DFT results

DFT-HSE06 predicts that orthorhombic AlGaBP3 (Imm2, no. 44) (remark: without LO-TO splitting) has an ω_max(Γ) of 669 1/cm.
DFT-r2SCAN gives rhombohedral ordered HgSi0.25Ge0.75 (R3m, no. 160) (remark: without LO-TO splitting) an ω_max(Γ) of 416 1/cm.
DFT-r2SCAN gives tetragonal ordered Cs0.5Rb0.5In0.5Ga0.5O2 (I-4, no. 82) (remark: without LO-TO splitting) an ω_max(Γ) of 741 1/cm.
vdW-DF3-opt1 gives cubic SnAuPdZr (F-43m, no. 216) (remark: without LO-TO splitting) an ω_max(Γ) of 140 1/cm.
HSE06+D3 predicts that Se2S (C2) (remark: without LO-TO splitting) has an ω_max(Γ) of 373 1/cm.
DFT-PBEsol gives trigonal SnAgAuPd2 (P3m1, no. 156) (remark: without LO-TO splitting) an ω_max(Γ) of 201 1/cm.
DFT-HSE06 gives orthorhombic ordered Cs0.5Rb0.5AuO2 (Amm2, no. 38) (remark: without LO-TO splitting) an ω_max(Γ) of 630 1/cm.
EAM (force field) gives tetragonal CuPt2Ta (I4/mmm, no. 139) (remark: doubtful: it relaxed to a cell whose proportions differ from the given one's by over 8%; without LO-TO splitting) an ω_max(Γ) of 212 1/cm.
SevenNet-l3i5+D3(BJ) (machine-learned potential) gives KRbSrZn2Se4 (Cm) (remark: without LO-TO splitting) an ω_max(Γ) of 230 1/cm.
DFT-r2SCAN gives hexagonal LiSrSb (P-6m2, no. 187) (at the lattice parameters of SrLiBi) (remark: without LO-TO splitting) an ω_max(Γ) of 352 1/cm.
In the lab, CaSO4 (Cmcm) shows a highest zone-centre phonon of 1160 cm⁻¹ (Raman). DFT-PBEsol gives anhydrite II (calcium sulfate) (remark: without LO-TO splitting) an ω_max(Γ) of 1126 1/cm.
DFT-r2SCAN predicts that trigonal Y3AsBi2 (P-3m1, no. 164) (remark: without LO-TO splitting) has an ω_max(Γ) of 186 1/cm.
Experiment gives InVO4 (Cmcm) a highest zone-centre phonon of 918 cm⁻¹ (Raman). DFT-PBEsol gives monoclinic InVO4 (C2/m) (remark: without LO-TO splitting) an ω_max(Γ) of 958 1/cm.
MACE-MPA-0 (machine-learned potential) gives In4Bi (P-3m1) (+1.6% uniaxial strain along [1-100]) (remark: without LO-TO splitting) an ω_max(Γ) of 90 1/cm.
DFT-r2SCAN gives trigonal ordered Ga0.75Al0.25As0.5Sb0.5 (P3m1, no. 156) (-3% biaxial (11-20) strain at constant perpendicular cell length) (remark: without LO-TO splitting) an ω_max(Γ) of 379 1/cm.
PET-OMat-S (machine-learned potential) gives rhombohedral Al4Pt3Co (R3, no. 146) (pressurized to 4.5 GPa) (remark: without LO-TO splitting) an ω_max(Γ) of 376 1/cm.
vdW-DF2 gives trigonal Sr2SeI2 (P-3m1, no. 164) (at the lattice parameters of Sr2TeI2) (remark: without LO-TO splitting) an ω_max(Γ) of 142 1/cm.
BLYP predicts that rhombohedral AuLaO2 (R-3m, no. 166) (remark: without LO-TO splitting) has an ω_max(Γ) of 571 1/cm.
DFT-PBEsol predicts that tetragonal ordered Mg0.5Zn0.5BeS2 (P-42m, no. 111) (remark: without LO-TO splitting) has an ω_max(Γ) of 559 1/cm.
DFT-r2SCAN gives trigonal Al2InNAs2 (P3m1, no. 156) (remark: without LO-TO splitting) an ω_max(Γ) of 694 1/cm.
DFT-PBEsol predicts that hexagonal GaZnCo6Si4 (P6/mmm, no. 191) (remark: without LO-TO splitting) has an ω_max(Γ) of 492 1/cm.
PET-OMat-S+D3(BJ) (machine-learned potential) predicts that rhombohedral ordered Sn0.5GeSi1.5N4 (R-3m, no. 166) (remark: without LO-TO splitting) has an ω_max(Γ) of 866 1/cm.
DFT-r2SCAN predicts that monoclinic ordered In0.5Ga0.5As0.25P0.5Sb0.25 (P2, no. 3) (pressurized to 0.5 GPa) (remark: without LO-TO splitting) has an ω_max(Γ) of 316 1/cm.
DFT-r2SCAN gives CdRuNiPb (F-43m) (remark: without LO-TO splitting) an ω_max(Γ) of 173 1/cm.